Simulation summary

Compound  Space group  Case  Theory  Volume [Å³ per atom]  expt.
FeSi2  P4/mmm  -1.6% biaxial strain in the (001) plane  rev-vdW-DF2  12.2  unstrained FeSi2 (P4/mmm): volume = 12.88 Å³/atom (diffraction)